Compound	Space group	System	Method	Remark	Result	expt.
Sr3AlAs3	Cmce	-	DFT-HSE06	-	theoretical least direct gap 1.58 eV	-
LaNiAl6	P4/mmm	-	DFT-r2SCAN	-	formation energy -0.46 eV/atom	-
LaGaBi2	P6/mmm	-	r2SCAN+rVV10	-	shear modulus 34 GPa; Young's modulus 86 GPa	-
NiCdBi	F-43m	-	DFT-r2SCAN	-	shear modulus 33 GPa; Young's modulus 87 GPa	-
1T-MoS2	P-3m1	(10-11) surface	rev-vdW-DF2	perhaps lowered by a distortion	surface energy 0.40 J/m2	-
Rb2Pb2Te3(111) surface	C2/c	-	r2SCAN+rVV10	-	surface energy 0.29 J/m2	-
Sr23Ca8AgO32	P4/mmm	-	DFT-r2SCAN	-	density 4.71 g/cm³; energy above competing phases 52 meV/atom; cohesive energy 5.27 eV/atom; states at Fermi level 0.06 per eV per atom	-
MgNiIn(012) surface	Fddd	spin polarization neglected	DFT-PBEsol	-	work function 3.92 eV	-
Mn2FeAl	Imm2	-	DFT-r2SCAN	-	energy of the cheapest swap of two unlike atoms 0.33 eV	-
G-phase Nb6Co16Ge7	-	-	DFT-r2SCAN	-	density 9.09 g/cm³; energy above competing phases 111 meV/atom; cohesive energy 5.09 eV/atom; states at Fermi level 0.44 per eV per atom	-
Cr3MnGa2	P4mm	-	DFT-r2SCAN	-	density 6.93 g/cm³; energy above competing phases 39 meV/atom; cohesive energy 3.31 eV/atom; states at Fermi level 0.54 per eV per atom	-
Gd6WO12	R-3	-	r2SCAN+rVV10	-	bulk modulus 155 GPa	-
ScPd2(131) surface	Fddd	-	DFT-r2SCAN	on (131), next to Pd and Sc	barrier to splitting gaseous N2 in r2SCAN 1.13 eV; barrier to splitting adsorbed N2 in r2SCAN 1.54 eV; transition-state energy for splitting N2 in r2SCAN 1.128 eV; energy of N2's fragments side by side in r2SCAN -0.27 eV	-
HfTaB2	Amm2	-	r2SCAN+rVV10	-	shear modulus 201 GPa; Young's modulus 475 GPa	-
CuNbO3F	P-1	-	r2SCANh	-	volume 12.4 Å³/atom	volume 12.44 Å³/atom (diffraction)
βII-Li2MnSiO4	-	-	DFT-r2SCAN	-	flatness of the equilibrium shape 1.73; share of the equilibrium shape on its main form of face 37 %; mean surface energy of the equilibrium shape 0.85 J/m²	-